DFT results

* ordered Ba0.5Sr0.5I2 (P21/m, monoclinic): HSEsol computed direct gap Eg^dir 4.56 eV, computed electronic band gap Eg with SOC included 4.29 eV, D_calc 4.54 g cm⁻³, energy relative to competing phases 11 meV per atom
* KCuS (Pnma): HSE06 computed direct gap Eg^dir 2.79 eV
* MnF3 (P21/c): r²SCAN+U computed direct gap Eg^dir 0.61 eV
* delta-GaSe (P63mc): HSE06+D3 computed direct gap Eg^dir 1.63 eV, D_calc 5.21 g cm⁻³, energy relative to competing phases -88 meV per atom; vs experimental value: GaSe (P63mc): band gap = 3.0 eV (film, 2 layers, 77 K, scanning tunnelling spectroscopy); GaSe (phase not stated): density = 5040 kg/m³
* Ba3LaCrTc3O12 (Pmm2): r²SCAN+U computed direct gap Eg^dir 1.49 eV
* CsCu3Se2 (C2/m, monoclinic): HSE06 computed direct gap Eg^dir 1.18 eV
* manganomanganic oxide (Mn3O4) (I41/amd, tetragonal): HSE06 computed direct gap Eg^dir 2.95 eV, D_calc 4.83 g cm⁻³; vs experimental value: density = 4.72 g/cm³ (α)
* Lu(OH)Br2 (P-1, triclinic): HSE06 computed direct gap Eg^dir 5.89 eV
* PbAs2O6 (P-31m, trigonal): HSE06 computed direct gap Eg^dir 4.22 eV
* La3BiSe3 (Pm-3m, cubic): HSE06 computed direct gap Eg^dir 0.85 eV
* Si2B15O13S9 (P-1, triclinic): r²SCAN+rVV10 computed direct gap Eg^dir 3.27 eV
* TlPb2SbTe4 (R3m, rhombohedral): HSE06 computed direct gap Eg^dir 0.49 eV
* Be4TeSe3 (Pmn21): HSEsol computed direct gap Eg^dir 3.60 eV, computed electronic band gap Eg with SOC included 3.33 eV, D_calc 4.63 g cm⁻³, energy relative to competing phases 27 meV per atom
* chalcopyrite GaAlAs2 (I-42d): r²SCANh computed direct gap Eg^dir 2.22 eV, D_calc 4.51 g cm⁻³, energy relative to competing phases 5 meV per atom
* BaNi4Se6 (C2/m, monoclinic): HSE06 computed direct gap Eg^dir 0.67 eV
* KGeCl3 (P21/m): HSE06 computed direct gap Eg^dir 4.51 eV
* Ca3PdBr4 (P-3m1): HSE06 computed direct gap Eg^dir 1.16 eV
* NaTl2BiF6 (C2/c): HSE06 computed direct gap Eg^dir 5.20 eV
* Cs2PdBi2 (Cmcm, orthorhombic): HSE06 computed direct gap Eg^dir 1.23 eV, D_calc 6.12 g cm⁻³
* LuBiWO6 (P-1, triclinic): HSE06 computed direct gap Eg^dir 3.83 eV, D_calc 9.21 g cm⁻³, energy relative to competing phases 28 meV per atom
* Cr2VWO8 (Immm): PBE+U computed direct gap Eg^dir 0.49 eV
* thallous tungstate (Tl2WO4) (I4/mmm, tetragonal): HSE06 computed direct gap Eg^dir 1.52 eV, D_calc 8.96 g cm⁻³, energy relative to competing phases 123 meV per atom; vs experimental value: Tl2WO4 (hexagonal): density = 7.854 g/cm³
* Bi2O2Se (I4/mmm): HSE06 computed direct gap Eg^dir 2.12 eV
* Si2As2Te (Cc, monoclinic): HSE06 computed direct gap Eg^dir 1.47 eV